Computed values

a-InGaZnO4 cooled at a rate of 3 × 10¹² K/s, hydroxyl's O at an O vacancy holding two H (charge +2) by HSE06 ΔSCF on r²SCAN geometries (remark: a learned potential made the glass; without the cell's charged background, about 0.2 eV higher per unit of positive charge; some sites include a lasting rearrangement of the glass) -> ΔE_B(O 1s) relative to the O average in the defect-free film (mean of 7 sites) 1.42 eV, E_b(O 1s, lowest of 7 sites) − E_b(O 1s, defect-free film mean) 0.63 eV, O 1s binding energy minus its mean over O atoms in the defect-free film, highest of 7 sites 1.97 eV
hydroxylated monoclinic ZrO2(-111), with 4.5 bridging OH per nm², reaction O-H* + Ru(EtCp)2 → O-Ru(EtCp)* + EtCpH (Ru(EtCp)2 = bis(ethylcyclopentadienyl)ruthenium) at a full inhibitor layer of 3-hexyne (bound by hexyne + H* → C6H11*; 3.0 per nm²), less one molecule per cell,, 1.33 nm² cell, gas at 10 Pa by transition-state theory on optB88-vdW//r²SCAN+rVV10 (remark: not checked against measurements; the reference layer relaxed to a lower form; with estimated vibrations) -> log10 of net reaction events per site per second at 150 °C, disregarding competing reactions -18.0, log10 of net reaction events per site per second at 250 °C, disregarding competing reactions -13.6, log10 of net reaction events per site per second at 350 °C, disregarding competing reactions -10.7
PhSH adsorbed on Ru(0001), with a full layer of H in fcc hollows, intact molecule, surface coverage 0.99 nm^-2 by r²SCAN+rVV10 -> q_ads (Bader, net) 0.08 e, change in work function on adsorption (ΔΦ) -0.38 eV
indium zinc oxide (amorphous, 1 In per 1 Zn), In atom (bonded to 5 O; to 6 O without the defect; 2.20 Å from the defect) at an O vacancy (charge 0; the missing O was bonded to 2 In and 1 Zn; nearest metals In at 1.7 Å, Zn at 2.0 Å, In at 2.2 Å, In at 3.1 Å and Zn at 3.8 Å) by LAK on r²SCAN geometries (remark: such values missed their lab check, which had only other elements; a learned potential made the glass) -> quadrupole coupling constant C_Q of ¹¹⁵In 253 MHz
H-saturated Si(100)-2×1 (two H per dimer, one on each Si), reaction Si-H* + SiH3(NSi2H6) → Si-SiH3* + disilazane (ligand exchange on a hydrogen-ended surface), periodic cell with a 1.18 nm² cross section by r²SCAN+rVV10 (remark: not checked against measurements) -> intrinsic activation energy (adsorbed state to transition state) 1.67 eV, barrier height measured from the separated reactants 1.22 eV, activation barrier for the reverse reaction, starting from the adsorbed products 1.28 eV, maximum rise in energy from any state to a later one on the full reaction and desorption profile 1.67 eV
substitutional W at the Sc site 2.6 Å below the Al/Sc-terminated Al3Sc(111) surface by BEEF-vdW on rescaled rev-vdW-DF2 geometries (remark: the same calculation in rev-vdW-DF2 missed its lab check on pure metals) -> substitutional energy of W at the Sc site (μ_W and μ_Sc from the pure solids) 1.51 eV, ΔE_seg (this site minus the equivalent site at 4.9 Å depth) -0.41 eV
hydrogenated amorphous silicon carbide (a-SiC:H, 42 at.% H, Si40C44H60 cell), reaction Si-CH3 + H2 → Si-H + CH4 of one molecule with one Si-CH3 bond, attack at Si in 4-fold C coordination, breaking a typical 1.86 Å bond to C, which has 3 H and 1 Si nearest neighbors and bond angles of 107°, 113° and 114° with that bond by r²SCAN on r²SCAN+rVV10 geometries (remark: barely checked against measurements; the glass is a bond-switching model; other bonds change too; probably about 0.2 eV too low, to judge by coupled cluster on molecules) -> transition-state energy relative to the gas-phase molecule and pristine glass 2.99 eV, barrier to reaction from the molecule's energetically most favourable state beside the bond 2.93 eV
gaseous Ni(CNMe), name: (methyl isocyanide)nickel by r²SCAN-D4//ωB97X-D3(BJ) (remark: not checked against measurements; the double hybrid and the other functionals disagree) -> vertical ionization energy 6.61 eV, electron affinity (adiabatic) 0.43 eV, E(neutral) − E(anion) at the anion's equilibrium geometry 0.66 eV
pre-reactive complex for the oxidative addition reaction RhCl(PF3) + SiH2Cl2 → Rh(SiH2Cl)Cl2(PF3) in the gas phase, spin multiplicity 3 by ωB97M-V//ωB97X-D3(BJ) (remark: not checked against measurements) -> relative enthalpy at 298 K (vs. separated reactants) -55.6 kJ/mol
the gas-phase dissociative ionization e⁻ + Sb(OEt) → Sb + OEt⁺ (rearranged) + 2 e⁻ by CCSD(T)//ωB97X-D3(BJ) (remark: not checked against measurements) -> 0 K thermochemical threshold energy 8.76 eV
transfer of one chlorine atom from adsorbed Mo(NH3)Cl2 to the Mo/N-terminated β-Mo2N(001) surface to leave adsorbed Mo(NH3)Cl by rev-vdW-DF2 (remark: this method puts whole depositions too far uphill) -> surface reaction energy ΔE, each adsorbate in its own cell 0.38 eV
gaseous SnMe2(NMe2), name: (dimethylamido)dimethyltin by binary-encounter-Bethe (BEB) theory on Hartree-Fock orbitals with an ωB97M-V threshold (remark: not checked against measurements) -> total cross section for ionization by electron impact at 50 eV 17.3 Å², total cross section for ionization by electron impact at 70 eV 18.0 Å², total cross section for ionization by electron impact at 100 eV 17.3 Å², total cross section for ionization by electron impact at 200 eV 13.4 Å², total cross section for ionization by electron impact at 500 eV 7.71 Å², total cross section for ionization by electron impact at 1000 eV 4.63 Å²
electron-impact ion-pair formation from gas-phase VO(NH2)3 yielding VO(NH2)2⁺ and NH2⁻ by CCSD(T)//ωB97X-D3(BJ) (remark: not checked against measurements; some of this molecule's thresholds have a large triples correction) -> 0 K thermochemical threshold energy 10.22 eV
(211) face of bcc molybdenum carrying 4.1 Cl atoms/nm² annealed from a random as-deposited configuration, configurational average (2 samples), supercell area A = 146 Å² by r²SCAN + Boltzmann transport (remark: this method missed its lab check; the samples are probably one ordered structure) -> 1 − p, with p the Fuchs specularity parameter (0 for specular reflection) 0.655, resistivity increase due to surface scattering times film thickness, per surface, for thick films, averaged over the direction of current flow 7.52 μΩ cm nm, surface-scattering contribution to the resistivity–thickness product per surface, thick-film limit, current along [1-1-1] 6.75 μΩ cm nm, surface-scattering contribution to the resistivity–thickness product per surface, thick-film limit, current along [01-1] 8.28 μΩ cm nm
slab model of the monoclinic Hf0.5Zr0.5O2 (010) surface (P21/c, free-standing, 6 cation layers), alternating Hf/Zr planes, under -1.5% in-plane biaxial strain, no adsorbates by r²SCAN+rVV10 (remark: not checked against measurements) -> average bond length d_avg of O coordinated to 2 metal atoms at the surface with higher E_vac 1.97 Å, average partial charge (Bader) of O with cation coordination number 2 at the higher-vacuum-level termination -1.24 e, average bond length d_avg of O coordinated to 4 metal atoms at the surface with higher E_vac 2.21 Å, average partial charge (Bader) of O with cation coordination number 4 at the higher-vacuum-level termination -1.37 e
gas-phase dissociative ionization e⁻ + ZrCpH2 → ZrH2 + Cp⁺ + 2 e⁻ by PBE0-D3(BJ)//ωB97X-D3(BJ) (remark: not checked against measurements) -> 0 K thermochemical threshold energy 12.84 eV
methylated amorphous SiO2 as a model for SiOCH, with 2.8 Si–CH3 nm⁻² and 1.4 OH nm⁻², reaction [C4H9O3P]H* + Ru(EtCp)(dmpd) → [C4H9O3P]Ru(EtCp)* + Hdmpd (Ru(EtCp)(dmpd) = (2,4-dimethylpentadienyl)(ethylcyclopentadienyl)ruthenium) at a full inhibitor layer of butylphosphonic acid (bound by BuPO3H2 + OH* → PC4H10O3* + H2O; 0.7 per nm²), lateral cell area: 1.45 nm² by HSE06-D3(BJ)//r²SCAN+rVV10 (remark: not checked against measurements; one patch of a glass that a learned potential made; the slab may have a lower form; the top may be a constrained point on the way into the layer) -> energy of the transition state with respect to the separated reactants 0.84 eV
Si dangling bond (backed by three O) with added H near the interface of SiO2 on Si(001) (model 2), z = 2.6 Å into amorphous SiO2, with z = 0 at interface 1 by r²SCAN (remark: one site in one model; shallow levels aren't counted; a lower structure may be missing) -> most stable charge state over the full Si bandgap 0.00 e
L12 TaRh3 by GGA-PBEsol -> unit-cell parameter a 3.847 Å [measured: a = 3.86 Å]
wz-Al0.75Sc0.25N with a cation-site La concentration of 16.7%, (0001)-oriented film at -2% biaxial strain, single Al28Sc12La8N48 special quasirandom structure, monodomain by GGA-PBEsol (remark: not checked against measurements) -> stress-form piezoelectric constant (e33) 1.56 C/m2, stress-form piezoelectric constant (e31) -0.85 C/m2, stress-form piezoelectric constant (e15) -0.77 C/m2, e31,eff of a substrate-clamped thin film -1.62 C/m2
pristine NiAl (110) facet, surface Ni atom (bonded to 6 Al and 4 Ni, and to P of the adsorbate; 0.1 Å above the adsorbate-free surface's top heavy atom) beside intact adsorbed PCl3, adsorption density 1.08 nm⁻² by RPBE ΔSCF on r²SCAN+rVV10 geometries (remark: its lab check passed, but had no case like this; at best metastable, as a reacted form is lower) -> Fermi-referenced Ni 2p3/2 XPS binding energy calibrated to a single measured peak 853.29 eV, Ni 2p3/2 core-level shift with respect to the substrate line 0.42 eV
gas-phase ion-pair formation e⁻ + GaH2(OMe) → GaH2⁺ + OCH3⁻ + e⁻ by ωB97M-V//ωB97X-D3(BJ) (remark: not checked against measurements) -> 0 K thermochemical threshold energy 9.44 eV
adsorbate-free As-terminated Si(001) surface with 2×1 periodicity, reaction As2(g) → As2* (adsorption of a growth species), 2.36 nm² slab cell by RPBE//r²SCAN+rVV10 (remark: not checked against measurements; includes a rearrangement of the surface) -> adsorption energy E_ad (more negative means stronger binding) 0.19 eV
indium gallium oxide (amorphous, 1 In per 1 Ga), In atom (bonded to 6 O; 2.75 Å from the defect) at an O vacancy (charge 0; the missing O was bonded to 3 In and 1 Ga; nearest metals Ga at 1.7 Å, In at 2.0 Å, In at 2.5 Å, In at 2.7 Å and In at 3.2 Å) by HSE06 on r²SCAN geometries (remark: such values missed their lab check, which had only other elements; a learned potential made the glass; it may ionize in a larger cell) -> quadrupole coupling constant C_Q of ¹¹⁵In -201 MHz